DFT results

| formula | space group | case | theory | remark | result | observed |
|---|---|---|---|---|---|---|
| tetragonal WRuO5 | P4/nmm, tetragonal | - | DFT (PBEsol) | - | mass density 4.173 g/cm3; mean distance to the closest neighbouring atom 1.810 Å; a 5.171 Å; lattice parameter c 10.86 Å | - |
| rhombohedral Bi10SnCu4 | R3m, rhombohedral | - | DFT (PBE) | doubtful: the cell's symmetry or starting geometry may have kept it from a lower structure | mass density 7.162 g/cm3; mean distance to the closest neighbouring atom 2.654 Å; a 9.274 Å; lattice parameter c 23.00 Å; average Bi-site bond length (first coordination sphere) 2.833 Å | - |
| rock-salt SnS | Fm-3m, cubic | - | DFT (PBEsol) | - | mass density 5.281 g/cm3; mean distance to the closest neighbouring atom 2.873 Å; a 5.745 Å; shortest Sn nearest-neighbor distance 2.873 Å | a = 5.8 Å (diffraction); SnS (orthorhombic, Pnma): density 5.22 g/cm³ (298 K) |
| bcc In | - | - | DFT (PBEsol) | - | mass density 7.394 g/cm3; mean distance to the closest neighbouring atom 3.224 Å; a 3.722 Å; In-site bond length averaged over the 8 nearest neighbours 3.224 Å | In (distorted ccp, I4/mmm): density 7.31 g/cm³ |
| orthorhombic VNa3Sb2Cl2 | Fmm2, orthorhombic | - | DFT (PBE) | - | mass density 3.325 g/cm3; mean distance to the closest neighbouring atom 2.603 Å; a 6.893 Å; cell length b 11.09 Å; lattice parameter c 11.35 Å; average Sb-site bond length (first coordination sphere) 2.648 Å | - |
| cubic ordered AlAs0.5Sb0.5 | F-43m, cubic | -0.5% equibiaxial strain in (001) | DFT (PBEsol) | - | mass density 4.015 g/cm3; mean distance to the closest neighbouring atom 2.525 Å; shortest Al–neighbor distance in the first coordination shell 2.491 Å; longest Al–X distance (X = first-shell neighbor) 2.634 Å; perpendicular strain ε_⊥ along the (001) normal 0.500 % | - |
| orthorhombic ReWSe3Te | Imm2, orthorhombic | - | PBE+D3(BJ) | - | mass density 9.630 g/cm3; mean distance to the closest neighbouring atom 2.556 Å; a 3.385 Å; cell length b 25.61 Å; lattice parameter c 5.843 Å; Re-site bond length averaged over the 6 nearest neighbours 2.517 Å | - |
| orthorhombic NiAgO2 | Cmcm, orthorhombic | - | DFT (PBE) | - | mass density 7.062 g/cm3; mean distance to the closest neighbouring atom 1.986 Å; a 2.976 Å; cell length b 5.076 Å; lattice parameter c 12.36 Å; Ni-site bond length averaged over the 6 nearest neighbours 1.963 Å | - |